Calculated properties

| Crystal | Symmetry | expt. | Method | Average volume per atom [Å3/atom] |
|---|---|---|---|---|
| cubic titanium dihydride | - | volume = 7.25 Å³/atom (diffraction) | r2SCAN | 7.1 |
| LiBePdBr5 | Pm, no. 6 | - | r2SCAN+rVV10 | 25.0 |
| LiBaAuSnAs | P4/nmm, no. 129 | - | PBE | 24.6 |
| Sc3Sb2S | P-3m1, no. 164 | - | r2SCAN | 22.7 |
| Zr3Te4S2 | P3m1 | - | r2SCAN+D4 | 28.7 |
| trilithium hexafluoroaluminate | R3, no. 146 | - | BEEF-vdW | 9.9 |
| CaPtGe | P-6m2, no. 187 | CaPtGe (Pnma): volume = 19.59 Å³/atom (diffraction) | PBEsol | 20.3 |
| rutile zinc difluoride | P42/mnm, no. 136 | volume = 11.55 Å³/atom (diffraction) | r2SCAN+rVV10 | 11.4 |
| MgBeGeSe4 | I-4, no. 82 | - | r2SCAN+rVV10 | 23.3 |
| Na2C2O4 | Fddd | Na2C2O4 (P21/c): volume = 11.71 Å³/atom (140 K, diffraction) | r2SCAN | 12.0 |
| BaMg2Pd | Cmcm, no. 63 | - | r2SCAN | 27.4 |
| BaAlGeH | P-3m1, no. 164 | BaAlGeH (P3m1): volume = 21.32 Å³/atom (300 K, diffraction) | r2SCAN+rVV10 | 21.5 |
| KLiPb2Te3 | R3m, no. 160 | - | r2SCAN | 34.1 |
| CePtN | Cmcm, no. 63 | - | r2SCAN | 17.6 |
| Sc2Se3 | R-3m | - | r2SCAN | 25.0 |
| ZrSBr | Pmmn, no. 59 | - | rev-vdW-DF2 | 24.1 |
| Ba2ThTiO6 | R-3 | - | r2SCAN | 15.4 |
| AsBr5Cl4 | I-4, no. 82 | - | rev-vdW-DF2 | 32.0 |
| barium zirconium borate | R-3, no. 148 | BaZr(BO3)2 (R3c): volume = 13.07 Å³/atom (diffraction) | r2SCAN | 13.2 |
| Ba2LuPaO6 | Fm-3m | - | r2SCAN | 16.6 |
| Th2O2NF | P-4m2 | - | HSE06 | 15.0 |
| Li3Cu2In5O10 | R3m, no. 160 | - | r2SCAN | 12.6 |
| K2Na2ZnP2 | R-3m | - | r2SCAN+rVV10 | 29.2 |
| Tl3SI | R3c, no. 161 | - | r2SCAN+rVV10 | 36.5 |
| GaOF | Pmn21, no. 31 | - | rev-vdW-DF2 | 10.8 |
| AuCl | I41/amd | - | optB86b-vdW | 24.8 |
| calcium thiocyanate | C2/c, no. 15 | volume = 17.37 Å³/atom (diffraction) | r2SCAN+rVV10 | 16.8 |
| LaNiGe3 | I4mm, no. 107 | - | r2SCAN | 18.8 |
| Li3ClF6 | Cm, no. 8 | - | HSE06 | 11.4 |
| PdF2-type magnesium fluoride | - | MgF2 (P42/mnm): volume = 10.88 Å³/atom (diffraction) | HSE06 | 10.1 |
| ScZrCN | P4/mmm | - | r2SCAN | 12.3 |
| Li5OsIrSi3 | R3m | - | r2SCAN | 14.7 |